{"formula": "Ir3Pa", "sg": "Pm-3m", "case": "ε_biax = -1.2% in the (001) plane", "xc": "r2SCAN", "cell volume per atom [Å3/atom]": 17, "measured": "unstrained Ir3Pa (Pm-3m): volume 16.57 Å³/atom (diffraction)"}
{"formula": "SrCuTiO4", "sg": "I4mm", "xc": "SevenNet-0 (machine-learned potential)", "lowest q = 0 optical phonon frequency ν_opt (minus sign if imaginary) [cm-1]": -315.3}
{"formula": "Ga2SnO4", "sg": "Ama2", "case": "+4.5% shear, axes [001] and [100]", "xc": "LDA", "E_strain [meV atom⁻¹]": 3.403, "shearing stress (τ) [GPa]": 1.681}
{"formula": "Sr2HfSnO6", "sg": "Fm-3m", "xc": "HSEsol", "computed band gap E_g [eV]": 5.7}